DFT results

Sc₂MnFeO₆ (space group R3, no. 146) was studied in revPBE (remark: not the ground state), where its average DOS within approximately ±0.2 eV of the Fermi level equals 0.506 states/eV per atom, its near-E_F spin polarization equals -96.78 % and its maximum local spin moment equals 3.652 μ_B.
TaVSe₂Te₂ (space group P-6m2, no. 187) (on the lattice of TaNbSe2Te2) was studied in r²SCAN, where its magnetization M equals 0.2 μ_B/atom.
Within EAM (force field), Co₃Pt₂Cu₃ (space group P4mm, no. 99) is found to have a mean atomic volume of 12 Å³ per atom.
Within MACE-MPA-0 (machine-learned potential), CdZn₅S₅Te (space group P3m1, no. 156) is found to have an elastic stiffness constant C44 of 14.72 GPa, a Poisson's ratio ν_H in the Hill approximation of 0.342, an aggregate compressional wave velocity V_P of 4.317 km s⁻¹, a transverse wave speed c_T in a polycrystalline solid of 2.117 km s⁻¹ and a Debye temperature from elastic constants of 251.5 K.
Within GGA-PBE, RuCoNi₂Al₄ (space group R-3m, no. 166) (-0.8% biaxial strain in the (0001) plane) is found to have a lattice parameter along the a axis of 4.088 Å, a lattice parameter c of 20.35 Å, a density of 6.518 g/cm³, an average nearest-neighbor distance ⟨d_NN⟩ of 2.497 Å, a shortest center-to-vertex distance in the Ru coordination polyhedron of 2.526 Å and a longest Ru bond length in the first coordination shell of 2.581 Å.
Within r²SCAN, WS₃ (space group Pm-3m, no. 221) (+4.5% biaxial strain in the (001) plane) is found to have a mean atomic volume of 27 Å³ per atom.
Within LDA, MgZn2O3 (space group Cm) (+3.6% biaxial strain in the (100) plane, other dimensions held) is found to have an effective mass of electrons of 0.21 mₑ.
Ti3SiO8 (space group C2) was studied in LDA (remark: doubtful), where its effective mass of electrons equals 1.39 mₑ.
Sn5Ge (space group F222) was studied in GGA-PBE, where its average DOS within approximately ±0.2 eV of the Fermi level equals 0.431 states/eV per atom.
Within PET-OMat-S (machine-learned potential), LiMgAs (space group P4/nmm, no. 129) is found to have a bulk modulus B_0 of 52 GPa.
Within GGA-PBE, InPS₄ (space group I-4, no. 82) is found to have a G_H of 10.83 GPa, a Hill-averaged Young's modulus of 26.59 GPa, an elastic stiffness constant C11 of 29.71 GPa, an elastic stiffness constant C12 of 2.18 GPa and an elastic stiffness constant C13 of 14.63 GPa. In the lab, InPS4 (I-4) shows a C11 of 43.8 GPa (Brillouin scattering), a C12 of 8.9 GPa (Brillouin scattering) and a C13 of 23.8 GPa (Brillouin scattering).
HfZrTi₂O₈ (space group C2/m, no. 12) (-2.25% uniaxial strain along [001]) was studied in GLLB-SC, where its calculated minimum direct energy gap equals 4.239 eV.
LaAgTi2O6 (space group P4/mmm) was studied in GGA-PBE, where its elastic stiffness constant C33 equals 298.6 GPa, its elastic stiffness constant C44 equals 65.21 GPa, its Poisson's ratio ν_H in the Hill approximation equals 0.310, its aggregate compressional wave velocity V_P equals 6.904 km s⁻¹, its transverse wave speed c_T in a polycrystalline solid equals 3.621 km s⁻¹ and its Debye temperature from elastic constants equals 527.0 K.
Within GGA-PBEsol, BaSrTi₂O₆ (space group Imm2, no. 44) (remark: doubtful) is found to have a m_h* (harmonic average over directions) of 1.184 mₑ.
An atomically thin sheet of MnBiSbS₄ was studied in GGA-PBE (remark: doubtful), where its EA equals 4.8 eV.
Within PBE+U, CsCoV₂O₇ (space group P2/c, no. 13) is found to have a mean atomic volume of 14 Å³ per atom.
Within GGA-PBEsol, BC₂N (space group P222₁, no. 17) (-2.4% biaxial strain in the (010) plane, other dimensions held) is found to have an average nearest-neighbor distance ⟨d_NN⟩ of 1.522 Å, a shortest center-to-vertex distance in the N coordination polyhedron of 1.521 Å and a longest N bond length in the first coordination shell of 1.559 Å.
Within r²SCAN+rVV10, MoAlN₂ (space group P4/mmm, no. 123) (on the lattice of MoVN2) is found to have a mean magnitude of the group velocity on the Fermi surface of 5.673 10⁵ m/s.
Within RPBE, Li₂TaSbO₆ (space group R3, no. 146) (-1.2% biaxial strain in the (11-20) plane) (remark: doubtful) is found to have an effective mass of electrons of 0.73 mₑ.
Pb₂SnTiO₆ (space group P4mm, no. 99) (started as P4mm) was studied in LDA, where its calculated minimum direct energy gap equals 2.382 eV.
BaSrOS (space group R3m, no. 160) was studied in HSE06@PBE, where its calculated E_gap equals 3.4 eV.
Within GGA-PBE, c-BN (-2.4% biaxial strain in the (001) plane) is found to have a lowest zone-centre optic mode frequency (negative when imaginary) of 1062 1/cm and an average electronic part of the relative permittivity of 4.575. When unstrained BN (zincblende, F-43m) is measured, the electronic permittivity is 4.5.
Sr₂SnPbO₆ (space group I4/m, no. 87) was studied in r²SCAN (remark: doubtful), where its m_h* (harmonic average over directions) equals 2.453 mₑ.
Within GGA-PBE, Pb₂HfTiO₆ (space group R3m, no. 160) (remark: doubtful) is found to have a shortest Pb–X distance (X any atom) of 2.487 Å.
Within r²SCAN, ScAlN₂ (space group P3m1, no. 156) (at 15 GPa) is found to have a static ε_r of 58.
InGa₃P₃As (space group P3m1, no. 156) was studied in r²SCAN, where its G_H equals 46.04 GPa, its Hill-averaged Young's modulus equals 115.6 GPa, its elastic stiffness constant C11 equals 144.3 GPa, its elastic stiffness constant C12 equals 51.27 GPa and its elastic stiffness constant C13 equals 36.14 GPa.
Within MACE-MPA-0 (machine-learned potential), TaNbC₂ (space group Imma, no. 74) is found to have a bulk modulus B_0 of 361 GPa.
Within HSE06@PBE, SnHfO₄ (space group Pnc2, no. 30) is found to have a calculated minimum direct energy gap of 4.806 eV.
Within GGA-PBEsol, Mg₂CoRhNi₄C₂ (space group I4/mmm, no. 139) is found to have a DOS at the Fermi level of 0.772 states/eV per atom.
defect chalcopyrite HgGa₂Se₄ (space group I-4, no. 82) was studied in PET-OMat-S (machine-learned potential), where its bulk modulus B_0 equals 31 GPa. Experiment gives it a bulk modulus of 39 GPa (powder, high-pressure XRD to 13.2 GPa in methanol-ethanol).
VWN2 (space group R-3m) (at 5 GPa) was studied in GGA-PBE (remark: doubtful), where its calculated E_gap equals 0.0 eV.
Within r²SCAN, BiVO4 (space group Cmmm) is found to have a mean atomic volume of 13 Å³ per atom. Measurements on BiVO4 (Pbcn) find a volume of 13.44 Å³/atom (diffraction).